First-principles data

r2SCAN+rVV10 predicts that SrPb₄Se₅ in P4/mmm has a bulk modulus of 53 GPa.

DFT-r2SCAN gives zinc-blende ZnO a bulk modulus of 150 GPa. In experiments on ZnO (wurtzite, P63mc), the bulk modulus is 139 GPa (low-temperature limit).

DFT-r2SCAN gives SnSi7N10 in P21/m a bulk modulus of 127 GPa.

r2SCAN+rVV10 gives rock-salt LaN a bulk modulus of 135 GPa. Measurements on LaN (Fm-3m) find a bulk modulus of 135.5 GPa (powder, high-pressure XRD).

DFT-r2SCAN predicts that Ti₃W₂ReSi₁₂ in P6₄22 has a bulk modulus of 196 GPa.

DFT-r2SCAN predicts that Fe₇Ni₈Ga in I4/mmm has a bulk modulus of 190 GPa.

r2SCAN+rVV10 gives Be4P2S in I-4m2 a bulk modulus of 98 GPa.

DFT-r2SCAN gives In4S3 in C2/m a bulk modulus of 10 GPa.

DFT-r2SCAN gives TiMoN₂ in R-3m a bulk modulus of 325 GPa.

r2SCAN+rVV10 gives Cs₇NaPb₈ in Pa-3 a bulk modulus of 12 GPa.

r2SCAN+rVV10 gives half-Heusler TaCoSn in F-43m a bulk modulus of 184 GPa.

DFT-r2SCAN gives DyLuNi₃P₃O in P4/nmm a bulk modulus of 133 GPa.

r2SCAN+rVV10 gives Ga₅P₃Se₃ in Pc a bulk modulus of 62 GPa.

r2SCAN+U+rVV10 gives VClF2 in C2/m a bulk modulus of 38 GPa.

r2SCAN+rVV10 gives CdGa₂SiN₄ in Pmn2₁ a bulk modulus of 197 GPa.

r2SCAN+rVV10 predicts that Li₂CaSe₂ in P-3m1 has a bulk modulus of 44 GPa.